Computed values

Within r²SCAN, V2AlC (vanadium aluminum carbide) in #160 is found to have a lattice parameter a of 2.882 Å, a lattice parameter c of 19.74 Å, a density of 4.941 g cm⁻³ and a ⟨dNN⟩ of 2.186 Å. Experiment gives V2AlC (P63/mmc) a density of 4.81 g/cm³ (polycrystal).

Ti2TaN3 in #71 was studied in PBEsol, where its average DOS within approximately ±0.2 eV of the Fermi level equals 0.407 states/eV per atom, its Hill-averaged shear modulus GH equals 188.0 GPa, its Young's modulus (Voigt–Reuss–Hill average) equals 470.8 GPa, its unscreened plasma energy averaged over polarisation directions equals 8.736 eV, its orientation-averaged ρλ product equals 5.341 10⁻¹⁶ Ω m² and its νH equals 0.252.

Within r²SCAN+rVV10, ordered Ge0.75Si0.25C in #187 is found to have an E_f of 0.66 eV per atom.

Within LDA (VWN), HfNb in #227 is found to have an average DOS within approximately ±0.2 eV of the Fermi level of 1.690 states/eV per atom and an average vF of 4.162 10⁵ m/s.

Within PBEsol, ordered Cs1.5Na1.5P in #166 (remark: doubtful) is found to have a mean clamped-ion dielectric constant of 7.717 and a directionally averaged long-wavelength refractive index of 2.778.

Within vdW-DF3-opt1, WSi2 in Fddd is found to have a mean atomic volume of 13.5 Å³/atom. Experimentally, WSi2 (I4/mmm) has a volume of 13.48 Å³/atom (diffraction).

Within r²SCAN+rVV10, Lu6N3S2O in C2/m is found to have a mean atomic volume of 15.0 Å³/atom.

Mg2Nb2IBr7 in #8 was studied in r²SCAN, where its average DOS within approximately ±0.4 eV of the Fermi level equals 0.425 states/eV per atom.

Hf2TaTi3N6 in #155 was studied in WC, where its average DOS within approximately ±0.4 eV of the Fermi level equals 0.364 states/eV per atom.

Within PET-OMat-S (machine-learned potential), Mg2Zn3S2Se3 in R3m is found to have a bulk elastic modulus of 54 GPa.

Within PET-OMat-S (machine-learned potential), Li2Be2PAs in #187 is found to have a lowest zone-center optical phonon frequency (negative if imaginary) of 89.79 cm-1, an orientation-averaged phonon thermal conductivity at 300 K of 3.464 W m⁻¹ K⁻¹, a 300 K lattice thermal conductivity (LTC) transverse to the c axis of 4.783 W m⁻¹ K⁻¹, a c-axis component of the lattice thermal conductivity tensor at 300 K of 0.825 W m⁻¹ K⁻¹ and an orientation-averaged phonon thermal conductivity at 300 K for isotopically pure material of 3.478 W m⁻¹ K⁻¹.

Within PBEsol, LaRuC2 in #63 is found to have an average DOS within approximately ±0.2 eV of the Fermi level of 0.570 states/eV per atom, a Hill-averaged shear modulus GH of 85.51 GPa, a Young's modulus (Voigt–Reuss–Hill average) of 218.9 GPa, a νH of 0.280, a longitudinal sound speed in the polycrystalline material of 5.962 km/s and a polycrystalline transverse sound velocity of 3.297 km/s.

TlScF6 in R-3 (+3.6% uniaxial strain along [0001], other dimensions held) was studied in PBEsol, where its energy difference ΔE with respect to the unstrained lattice equals 3.123 meV/atom and its applied uniaxial stress (σ > 0 for tension) equals 1.733 GPa.

TiWC2 in #160 was studied in HSE03, where its lowest zone-center optical phonon frequency (negative if imaginary) equals 209.4 cm-1.

MnCd3Se4 in #111 was studied in PBEsol, where its bulk elastic modulus equals 53 GPa.

Mg2PtO4 in #65 was studied in SG4 (remark: doubtful), where its me* equals 0.77 m_0.

Li2TlSbO4 in #121 was studied in GAM, where its elastic stiffness constant C33 equals 54.24 GPa, its elastic stiffness constant C44 equals 15.43 GPa, its νH equals 0.338, its longitudinal sound speed in the polycrystalline material equals 3.514 km/s, its polycrystalline transverse sound velocity equals 1.736 km/s and its θD from the mean sound velocity equals 233.2 K.

MgZnCd2Te2Se2 in #8 was studied in MACE-MPA-0 (machine-learned potential), where its E_f equals -0.67 eV per atom.

Within rev-vdW-DF2, As3BN4 in P-43m (on the lattice of In3BN4) is found to have a lowest zone-center optical phonon frequency (negative if imaginary) of -186.3 cm-1.

MnRu3Ga2 in P-3m1 (on the lattice of MnNi3Ga2) was studied in HSE06, where its net magnetic moment μ equals 0.41 Bohr magnetons per atom.

Within HSE06, RbNa2CuO2 in #58 is found to have a lowest zone-center optical phonon frequency (negative if imaginary) of 44.89 cm-1.

β-molybdenum diboride in #166 was studied in PET-MAD-S 1.6 (machine-learned potential), where its mean atomic volume equals 9.1 Å³/atom. In the lab, MoB2 (P6/mmm) shows a volume of 8.14 Å³/atom (diffraction).

CdMn4Se4Te in #8 was studied in MACE-MPA-0 (machine-learned potential) (remark: not the ground state), where its mean atomic volume equals 28.5 Å³/atom.

Cs4BaSr3Bi4 in #121 (+0.8% biaxial strain in the (001) plane) was studied in PET-OMat-S (machine-learned potential), where its lowest zone-center optical phonon frequency (negative if imaginary) equals 23.08 cm-1.

Within r²SCAN, AlRh2Si in P4/mmm is found to have a density of 8.275 g cm⁻³, a ⟨dNN⟩ of 2.535 Å, a lattice parameter a of 2.837 Å, a lattice parameter c of 6.507 Å and an average nearest-neighbor distance at the 14-coordinate Al site of 2.811 Å.

Within SevenNet-0 (machine-learned potential), Ta5MoCN5 in #156 is found to have an elastic stiffness constant C44 of 98.10 GPa, a νH of 0.323, a longitudinal sound speed in the polycrystalline material of 5.936 km/s, a polycrystalline transverse sound velocity of 3.038 km/s and a θD from the mean sound velocity of 456.5 K.

MgTaCo2 in #123 was studied in MACE-MPA-0 (machine-learned potential), where its elastic stiffness constant C44 equals 63.88 GPa, its νH equals 0.269, its longitudinal sound speed in the polycrystalline material equals 4.747 km/s, its polycrystalline transverse sound velocity equals 2.671 km/s and its θD from the mean sound velocity equals 365.1 K.

Within PBEsol, In3AlAs2Sb2 in P3m1 (+2% uniaxial strain along [0001], other dimensions held) (remark: without LO-TO splitting) is found to have a highest optical phonon frequency at Γ of 316 cm-1.

hexagonal nickel nitride (+1.2% biaxial strain in the (10-10) plane) was studied in PBEsol+DMFT, where its maximum PM-phase persistent d-shell moment equals 0.103 μ_B, its maximum instantaneous local moment of a d shell equals 1.074 μ_B and its mass enhancement m*/m equals 1.553.

Within MACE-MPA-0+D3(BJ) (machine-learned potential), hexagonal-diamond germanium (+4.5% shear strain between [0001] and [11-20]) is found to have a lowest zone-center optical phonon frequency (negative if imaginary) of 73.10 cm-1.

Ba2Sr2AsSbI2 in #10 was studied in r²SCAN+D3(BJ)-ATM, where its me* equals 0.41 m_0.

La3YS6 in P3m1 was studied in PBEsol, where its static dielectric constant equals 19.5.